Calculated properties

Task: estimate the HISS result for MgCaAuAg (F-43m).
Answer: computed band-gap energy 0.00 eV

Task: estimate the optB88-vdW result for alpha-V2O5 (Pmmn) (+1% biaxial strain in the (001) plane).
Answer: computed band-gap energy 1.67 eV
When unstrained V2O5 (Pmmn) is measured, the band gap is 2.17 eV.

Task: estimate the HSE06+D3(BJ) result for HfSnS2Se2 (Cm) (-1.5% uniaxial strain along [001]).
Answer: computed band-gap energy 0.41 eV

Task: estimate the hybrid DFT (HSE06) result for Ti2C (dititanium carbide) (Cmcm).
Answer: computed band-gap energy 0.00 eV

Task: estimate the DFT (PBEsol) result for Rb4SnP2 (R-3m).
Answer: computed band-gap energy 0.00 eV

Task: estimate the BEEF-vdW result for InNbO4 (C2/m).
Answer: computed band-gap energy 3.58 eV

Task: estimate the GW (G0W0 from HSE06) result for Sn2HfSiO6 (R3).
Answer: computed band-gap energy 3.63 eV

Task: estimate the B3LYP result for Mg2BN2Br (C2/c) (at 2 GPa).
Answer: computed band-gap energy 5.20 eV

Q: What does RS-DDH give for AgAlSe2 (silver aluminum selenide) (P-4m2) (-1.5% biaxial strain in the (001) plane)?
A: The computed band-gap energy is 1.84 eV.
Experiment gives unstrained AgAlSe2 (I-42d) a band gap of 2.55 eV.

Task: estimate the GW (G0W0 from r2SCAN) result for wurtzite zinc telluride (P63mc).
Answer: computed band-gap energy 2.49 eV
Experiment gives ZnTe (P63mc) a band gap of 2.3 eV (nanostructure, micro-photoluminescence of single nanowires at room temperature).

Task: estimate the DFT (r2SCAN) result for Ga5NP4 (Imm2).
Answer: computed band-gap energy 0.61 eV

Task: estimate the HSE06+D3(BJ) result for GeBiTe3 (R-3).
Answer: computed band-gap energy 0.64 eV

Task: estimate the PBE0 result for Ba4Zn3HgAs4 (P1) (on the lattice of Ca4Zn3HgAs4).
Answer: computed band-gap energy 1.41 eV

Task: estimate the HISS result for InGa3Sb2As2 (R3m) (remark: doubtful).
Answer: computed band-gap energy 0.38 eV

Task: estimate the WC result for La2ZnSn (Pmm2).
Answer: computed band-gap energy 0.00 eV

Task: estimate the hybrid DFT (HSE06) result for Y2Zr3Zn2 (R3m) (on the lattice of La2Zr3Zn2).
Answer: computed band-gap energy 0.00 eV

Task: estimate the DFT-LDA result for Ti6BAs2 (P-62m).
Answer: computed band-gap energy 0.00 eV

Task: estimate the hybrid DFT (HSE06) result for MoTiSiGe3 (C2) (-1.5% biaxial strain in the (010) plane).
Answer: computed band-gap energy 0.00 eV

Task: estimate the hybrid DFT (HSE06) result for InAu2Sb (R-3m) (+2.4% uniaxial strain along [1-100], other dimensions held).
Answer: computed band-gap energy 0.00 eV

Task: estimate the r2SCAN+rVV10 result for Lu5YO9 (P3m1).
Answer: computed band-gap energy 4.61 eV

Task: estimate the GLLB-SC result for Ba2BiTaO6 (R-3) (remark: doubtful: the cells may differ in a second way, such as a distortion that only some of them made, so their differences needn't come from the stated change).
Answer: computed band-gap energy 4.40 eV
Experiment gives Ba2BiTaO6 (R-3) a band gap of 3.2 eV (film, 40 nm, optical absorption).

Q: What does r2SCAN0 give for Cd2Sn3O8 (C2/m) (at 4.5 GPa)?
A: The computed band-gap energy is 4.38 eV.

Task: estimate the LC-ωPBE result for Sr4In6O12Te (I-43m).
Answer: computed band-gap energy 7.23 eV

Q: What does DFT (PBEsol) give for ZnO (zinc oxide) (P63/m)?
A: The computed band-gap energy is 0.98 eV.
As measured, ZnO (phase not stated) has a band gap of 3.37 eV (bulk literature value).